* Cs3PbLa4Ta5O21 (space group P1): r²SCAN E_form -3.1 eV/atom
* Li10PbHg5Sn4Te20 (space group I-4): r2SCAN+rVV10 E_form -0.5 eV/atom
* silicon diiodide (space group Pnma): r2SCAN+rVV10 E_form -0.3 eV/atom
* ThTeSe (space group Pnma): r2SCAN+rVV10 E_form -1.8 eV/atom
* ordered Ba0.5Sr0.5Si2 (space group Pnma): r2SCAN+rVV10 E_form -0.5 eV/atom
* HfNbO4 (hafnium niobium oxide) (space group C2/c): r²SCAN E_form -3.2 eV/atom
* Sc3HfB6 (scandium hafnium boride) (space group Amm2): r²SCAN E_form -0.8 eV/atom
* Mo7Se8 (molybdenum selenide) (space group P31): r²SCAN E_form -0.5 eV/atom
* Ba2Sr3BiCuTi5O18 (space group P3): r²SCAN E_form -3.0 eV/atom
* YIrB2 (yttrium iridium boride) (space group Amm2): r²SCAN E_form -0.6 eV/atom
* ThRuAlH2 (thorium ruthenium aluminum hydride) (space group P63/mmc): r²SCAN E_form -0.6 eV/atom
* RbLa2Ti2TaO10 (space group P21/c): r²SCAN E_form -3.4 eV/atom
* In3SbAs2 (space group Cmc21): r2SCAN+rVV10 E_form -0.3 eV/atom
* CsLuSc2Zr2N6 (space group P-3m1): r²SCAN E_form -1.8 eV/atom
* Cs19InAs4S16F8 (space group Amm2): r²SCAN E_form -1.6 eV/atom
* KHf2S4 (potassium hafnium sulfide) (space group Pmmn): r²SCAN E_form -1.8 eV/atom
* TiSn2O4 (titanium tin oxide) (space group P42/mbc): r²SCAN E_form -2.2 eV/atom
* KNaTlAlF6 (space group F-43m): r²SCAN E_form -3.2 eV/atom
* Zr2ZnGa5 intermetallic (space group I4/mmm): r²SCAN E_form -0.5 eV/atom
* lanthanum monoxide (space group P-3m1): r2SCAN+rVV10 E_form -3.0 eV/atom
* Bi3VMoSiO12 (space group P1): r²SCAN E_form -2.0 eV/atom
* ordered Hg0.5Cd0.25Zn0.25S (space group Pmm2): r²SCAN E_form -0.5 eV/atom
* Cd(NH3)2F2 (space group C2/m): r2SCAN+D4 E_form -1.0 eV/atom
* KPt5 intermetallic (space group P6/mmm): r²SCAN E_form -0.1 eV/atom
* ordered Hf0.5Zr0.5TaN3 (space group Amm2): r²SCAN E_form -1.5 eV/atom
* CaCu2(BO3)2 (space group I-42m): r²SCAN E_form -2.1 eV/atom
* Lu2Mg3O6 (lutetium magnesium oxide) (space group R3m): r²SCAN E_form -3.2 eV/atom
* BeSiB2As4 (space group I-4): HSE E_form -0.1 eV/atom
* BeNiP2O7 (space group C2): r2SCAN+U E_form -2.3 eV/atom
* γ-tungsten trioxide: r2SCAN+U E_form -2.2 eV/atom [measured: formation enthalpy = -842.5 kJ/mol (298 K, Kubaschewski thermochemical tables)]
* CsNi16Al10Te2 (cesium nickel aluminum telluride) (space group P4/mmm): GGA-PBEsol E_form -0.6 eV/atom
* Ba3Ga3PaGe2O14 (space group P321): r²SCAN E_form -2.7 eV/atom